DFT results

With r2SCAN+D3(BJ), we obtain for POFCl2 (P21/c) a calculated band gap of 5.83 eV.

Calculations on Br5Cs2IZr (I4mm) with HSE06 yield a calculated band gap of 3.36 eV.

Calculations on Ca2HfS4 (I4/mmm) with AM05 yield a calculated band gap of 0.16 eV.

With r2SCAN0, we obtain for Ga2SSeTe2Zn (P1) a calculated band gap of 2.62 eV.

Calculations on MgSe2Sn (R-3m) with evGW@r2SCAN yield a calculated band gap of 0.68 eV.

Calculations on Ti3NbAl4 (Pm) with HSE12+SOC yield a calculated band gap of 0.00 eV.

With HSE06, we obtain for Ti2C (dititanium carbide) (P-3m1) a calculated band gap of 0.00 eV.

With r2SCAN+SOC, we obtain for AgAuPt2Zr8 (I4/mmm) (-2.4% (100) biaxial strain) a calculated band gap of 0.00 eV.

With r2SCAN, we obtain for GeOV2 (R3m) a calculated band gap of 0.00 eV.

With HSE06, we obtain for ordered Zr0.25Ti0.75S2 (R-3m) (under 1.5 GPa pressure) a calculated band gap of 0.32 eV.

With WC, we obtain for ordered LiTaSe0.5S1.5 (P3m1) a calculated band gap of 0.65 eV.

As measured, unstrained InSe (P-6m2) has a band gap of 1.31 eV (4 K, near-band-edge photoluminescence peak). Calculations on ε-indium(II) selenide (-1.2% (0001) biaxial strain) with HSE06+D3(BJ) yield a calculated band gap of 1.41 eV.

Calculations on NbO6Sr2Ti (I4/m) (+3% uniaxial strain parallel to [110]) with HSEsol yield a calculated band gap of 0.00 eV.

Calculations on Ga5As4Sb (Cm) with HLE17 yield a calculated band gap of 0.18 eV.

Calculations on Cd3Se7Zn4 (R3m) (-2% (0001) biaxial strain) with HSE06 yield a calculated band gap of 1.66 eV.

With GW (G₀W₀@HSE06), we obtain for CdLiNaS3SeSn (P1) a calculated band gap of 3.31 eV.